First-principles data

As measured, (C8H14N2)Br2 (P-1) has a volume of 10.23 Å³/atom (293 K, diffraction). r2SCAN+rVV10 predicts that (C8H14N2)Br2 (space group P-1) has a volume of 10 Å³ per atom.
r2SCAN meta-GGA predicts that Ni12GdB6 (space group Cmc21) has a volume of 10 Å³ per atom.
r2SCAN meta-GGA predicts that Mo2ThSi2C (space group P4/mmm) has a volume of 16 Å³ per atom.
r2SCAN meta-GGA gives Sr2Ir3 (space group Cmce) a volume of 23 Å³ per atom.